HSE06@PBE gives a freestanding sheet of AuAlSe2 [Pmn2_1] (3 layers thick) (remark: doubtful) an ionization potential of 5.52 eV. rev-vdW-DF2 gives a freestanding sheet of r-boron nitride [R3m] (1-layer slab) an ionization potential of 5.97 eV. HSE06@PBE predicts that the (11-20) CaMg2Bi2 surface [P-3m1] (7.1 Å thin film) has an ionization potential of 4.43 eV. PBE+D3(BJ) predicts that a freestanding sheet of Bi2Te2S [R-3m] (3 layers thick) has an ionization potential of 5.01 eV. HSE06@PBE predicts that the (010) GaAl2P3 surface [Cc] (5.8 Å thin film) has an ionization potential of 6.02 eV. LAK predicts that the (110) cubic boron arsenide surface [F-43m] (15.2 Å thin film) has an ionization potential of 5.37 eV. LDA predicts that a sheet of GaS [R-3m] (2 layers) has an ionization potential of 5.98 eV. As measured, GaS (P63/mmc) has an ionisation energy of 6.5 eV (ultraviolet photoemission in ultrahigh vacuum). HSE06@PBE gives a freestanding sheet of BiSbS3 [Cm] (3 layers thick) (remark: doubtful) an ionization potential of 6.51 eV. PBE+D3(BJ) predicts that the (0001) corundum-type gallia surface (4.5 Å thin film) has an ionization potential of 6.19 eV. AM05 gives the (110) YSc2N3 surface [I4/mmm] (4.6 Å thin film) an ionization potential of 2.63 eV. GGA-PBE predicts that the (110) ordered Sn0.5Ge0.5O2 surface [I4_1md] (7.0 Å thin film) has an ionization potential of 7.99 eV. GGA-PBE predicts that a (001) film of MgS (about 10 Å thick, with Ca for the outermost Mg) has an ionization potential of 4.56 eV. HSEsol gives a freestanding sheet of antimony tritelluride (Sb2Te3) [Pnma] (2 layers thick) an ionization potential of 4.93 eV. WC predicts that the (110) cubic lithium sulphide surface (8.1 Å thin film) has an ionization potential of 5.50 eV. GGA-PBEsol gives the (11-20) Ba2CaF6 surface [P-3m1] (6.3 Å thin film) an ionization potential of 6.26 eV. GGA-PBE gives the (100) polar orthorhombic hafnium dioxide surface [Pca2_1] (7.9 Å thin film) an ionization potential of 7.06 eV.